Compound & Space group & Functional & Volume [Å³ per atom] & experiment \\
\hline
AcZrN2 & P4/nmm & r²SCAN & 17.5 & - \\
rhombohedral PdAl & - & r²SCAN & 14.3 & - \\
orthorhombic PrFeB$_{4}$ & Pbam, no. 55 & r²SCAN & 10.6 & - \\
half-Heusler LuPdBi & F-43m & r²SCAN+rVV10 & 23.7 & - \\
A15 Mo3Sn & Pm-3n & r²SCAN & 16.5 & - \\
monoclinic BiScGeTe$_{4}$ & P2$_{1}$/m, no. 11 & r²SCAN & 33.9 & - \\
YMgH5 & P4/mmm & r²SCAN & 8.7 & - \\
monoclinic CsAu(IO$_{3}$)$_{4}$ & C2, no. 5 & GGA-PBEsol & 17.0 & volume = 17.16 Å³/atom (293 K, diffraction) \\
orthorhombic GdSAt & Pmmn, no. 59 & r²SCAN+rVV10 & 36.4 & - \\
SnGeO3 & R-3 & HSE06+D3 & 14.2 & - \\
hexagonal Ba$_{3}$MgS$_{3}$Cl$_{2}$ & P6$_{3}$/mcm, no. 193 & r²SCAN+rVV10 & 25.5 & - \\
tetragonal CeThN$_{2}$BrCl & P4mm, no. 99 & r²SCAN & 20.1 & - \\
hexagonal CoAuO$_{2}$ & P6$_{3}$/mmc, no. 194 & r²SCAN+rVV10 & 10.8 & - \\
Sr3Sn4Te7 & R3 & r²SCAN+rVV10 & 34.4 & - \\
cubic Ni$_{2}$MnIn & Fm-3m, no. 225 & r²SCAN & 13.7 & volume = 13.96 Å³/atom (diffraction) \\
NaSbTeO6 & Imma & r²SCAN & 14.6 & - \\
hexagonal AcPtP & P-6m2, no. 187 & r²SCAN & 22.8 & - \\
AlPO4 & C2/c & r²SCAN & 22.9 & volume = 22.45 Å³/atom (diffraction) \\
cubic Sc$_{2}$RuAl & Fm-3m, no. 225 & r²SCAN+rVV10 & 17.6 & - \\
hexagonal Cu$_{2}$As & P-62m, no. 189 & r²SCAN & 14.4 & Cu2As (P4/nmm): volume = 14.21 Å³/atom (diffraction) \\
monoclinic LiGaCl$_{4}$ & P2$_{1}$/c, no. 14 & r²SCAN & 24.7 & - \\
cubic Ir$_{2}$Si & Fm-3m, no. 225 & GGA-PBE & 15.0 & - \\
monoclinic BaPb(OH)$_{4}$ & P2, no. 3 & r²SCAN+rVV10 & 13.0 & - \\
tetragonal HgCd$_{2}$F$_{6}$ & I4/mmm, no. 139 & r²SCAN+rVV10 & 13.2 & - \\
rhombohedral BaCe$_{2}$Rh$_{6}$ & R-3m, no. 166 & GGA-PBE & 19.0 & - \\
orthorhombic BiSCl & Pnma, no. 62 & r²SCAN+rVV10 & 26.7 & volume = 25.33 Å³/atom (diffraction) \\
orthorhombic Zr$_{9}$Ni$_{8}$ & Immm, no. 71 & r²SCAN & 17.1 & - \\
trigonal Y$_{2}$Hf$_{4}$Mo$_{9}$Re$_{3}$ & P-3m1, no. 164 & GGA-PBE & 18.4 & - \\
orthorhombic NiSbAs & Pca2$_{1}$, no. 29 & r²SCAN & 18.1 & - \\
PrCo2Ge2 & I4/mmm & r²SCAN & 16.9 & - \\
cubic CaY$_{2}$Te$_{4}$ & Fd-3m, no. 227 & r²SCAN & 38.4 & - \\
orthorhombic Y$_{4}$Co$_{2}$Ni$_{2}$Sn & Immm, no. 71 & r²SCAN & 20.6 & - \\